tetragonal Al4As2PSb in I-4, ε_biax = +2.4% in the (110) plane by r2SCAN meta-GGA => cell volume per atom 24.6 Å³/atom
monoclinic CN5Ti6 in C2/m, ε_biax = +2.25% in the (100) plane by GFN1-xTB (tight binding) => cell volume per atom 9.5 Å³/atom
wurtzite CdO in P63mc, ε_biax = +2% in the (11-20) plane by DFT (PBEsol) => cell volume per atom 16.5 Å³/atom; vs experiment: unstrained CdO (Fm-3m): volume = 12.95 Å³/atom (diffraction)
cubic AlSb, P = 0.5 GPa by PET-OMat-S (machine-learned potential) => cell volume per atom 29.9 Å³/atom; vs experiment: AlSb (F-43m) at ambient pressure: volume = 28.86 Å³/atom (diffraction)
rhombohedral N3TaW2 in R32, ε_biax = +1% in the (0001) plane by DFT (PBEsol) => cell volume per atom 10.4 Å³/atom
trigonal Al2Si2Sr in P-3m1 by DFT (PBEsol) => cell volume per atom 22.2 Å³/atom
trigonal In8S3Se4Te in P3m1 by r2SCAN+D3(BJ) => cell volume per atom 29.2 Å³/atom
SiS2-type BeCl2, under uniaxial strain of +4.5% in the [001] direction by r2SCAN+D3(BJ) => cell volume per atom 22.3 Å³/atom; vs experiment: unstrained BeCl2 (Ibam): volume = 22.58 Å³/atom (diffraction)
monoclinic As4OSe in Pc by rev-vdW-DF2 => cell volume per atom 20.4 Å³/atom
monoclinic PdSi4Ti3 in Pm, ε_biax = -2% in the (001) plane by DFT (PBEsol) => cell volume per atom 14.4 Å³/atom
Y4Sb2S3 in P-43m by r2SCAN meta-GGA => cell volume per atom 34.0 Å³/atom
orthorhombic Pb3SSn3Te5 in Pmmm by r2SCAN+rVV10 => cell volume per atom 31.7 Å³/atom